Hg5S4Se (space group R3m) was studied in GGA-PBEsol, where its volumetric mass density equals 7.675 g/cc, its average nearest-neighbor distance ⟨dNN⟩ equals 2.557 Å, its a-axis length equals 4.197 Å, its lattice constant c equals 51.49 Å and its average Hg-site bond length (4 nearest neighbors) equals 2.572 Å.
Fe2CoNi (space group Pmm2) (+1.2% shear strain between [001] and [010]) was studied in GGA-PBE, where its DOS within ~0.4 eV of EF equals 1.007 states/eV per atom, its degree of spin polarisation around EF equals -38.75 % and its largest local spin magnetic moment μ_spin equals 2.550 μB.
beta-Si3N4 (space group P63/m) (+3.6% uniaxial strain along [1-100]) was studied in GGA-PBE (remark: without LO-TO splitting), where its highest Γ-point phonon frequency equals 1009 cm^-1. Experimentally, unstrained Si3N4 (P63/m) has a highest zone-centre phonon of 1047 cm⁻¹ (Raman).
An ultrathin sheet of BiSbTe3 (+2.4% biaxial strain in its plane) was studied in PBEsol+D3, where its E_vac − E_CBM equals 4.68 eV.
Within SevenNet-0 (machine-learned potential), Ca2HfZrO6 (space group Fm-3m) is found to have a ΔHf of -3.19 eV/atom.
Ga2PAs (space group Cm) was studied in PBEsol+D3(BJ)+SOC, where its calculated min. direct gap equals 0.862 eV. Measurements on GaP0.5As0.5 (alloy, F-43m) find a smallest direct gap of 2.04 eV (polycrystal, 1e+17 carriers per cm³, 300 K, electroreflectance).
TaCoTi (space group P3m1) was studied in GGA-PBE, where its DOS within ~0.2 eV of EF equals 1.451 states/eV per atom, its mean magnitude of the group velocity on the Fermi surface equals 1.990 10⁵ m/s, its degree of spin polarisation around EF equals 20.76 % and its largest local spin magnetic moment μ_spin equals 0.575 μB.
Within PET-OMAD-S (machine-learned potential), TiTa4NbC6 (space group Cm) is found to have a V/N of 10.8 Å^3/atom.